rock salt InAs by SevenNet-l3i5 (machine-learned potential) → longitudinal sound velocity vl (polycrystalline) 3.624 km s⁻¹, shear sound speed (polycrystalline) 1.805 km s⁻¹, Debye temperature from elastic constants 209.5 K; vs expt.: InAs (F-43m): longitudinal speed of sound = 4.35 km/s, transverse speed of sound = 2.35 km/s; InAs (sphalerite, F-43m): Debye temperature = 249 K (0 K)
cinnabar-type HgTe by SevenNet-0 (machine-learned potential) → C44 9.12 GPa, isotropic Poisson ratio (VRH) 0.351, longitudinal sound velocity vl (polycrystalline) 2.008 km s⁻¹, shear sound speed (polycrystalline) 0.962 km s⁻¹, Debye temperature from elastic constants 100.2 K; vs expt.: HgTe (F-43m): Poisson's ratio = 0.344 (isotropic average of measured elastic constants), longitudinal speed of sound = 2.76 km/s (298 K); HgTe (zinc blende, F-43m): Debye temperature = 142 K (from elastic constants)
TiSiC2 (P3m1) by r²SCAN → unit cell dimension a 3.190 angstrom, lattice parameter c 10.62 angstrom, density ρ 3.549 g/cm³, avg. NN distance rNN 1.938 angstrom, shortest Si nearest-neighbour distance 1.888 angstrom, maximum first-shell bond length around silicon 1.937 angstrom
Ta3V3GaGe (R3) by PET-MAD-S 1.6 (machine-learned potential) → GH 68.54 GPa, VRH Young's modulus 180.5 GPa, C11 251.6 GPa, C12 120.6 GPa, C13 120.0 GPa, C33 254.4 GPa
B2NAs (R3m) by PET-OMat-S (machine-learned potential) → volume per atom 9.9 Å³/atom
w-BN, under biaxial strain of +1.5% in the (0001) plane by HSE06@PBE → computed bandgap energy 6.69 eV; vs expt.: unstrained BN (h-BN, P63/mmc): band gap = 5.9 eV (approximate)
wurtzite GaN, under biaxial strain of +2.4% in the (11-20) plane by r²SCAN (remark: without LO-TO splitting) → highest phonon wavenumber at q = 0 (without LO–TO splitting) 658 cm⁻¹; vs expt.: unstrained GaN (P63mc): highest zone-centre phonon = 692 cm⁻¹ (300 K, inelastic x-ray scattering)
Ga3ScO6 (R32) by PBE (remark: doubtful) → directionally averaged hole effective mass (harmonic mean) 2.916 m_0
Mg2Cd (Cmcm) by PBE → volume per atom 21.8 Å³/atom
Co2RuSi6 (P-3m1) by LDA → density of electronic states g(E) within roughly 0.2 eV on either side of the Fermi level 0.342 states/eV per atom
VMoN2 (P-3m1), P-3m1-ordered, unlike-pair fraction 12% by PBE (remark: doubtful: it includes the strain energy of another functional's geometry) → enthalpy of formation -0.77 eV/atom
Al2TeSe (P-6m2) by r2SCAN+D3(BJ) → enthalpy of formation -0.59 eV/atom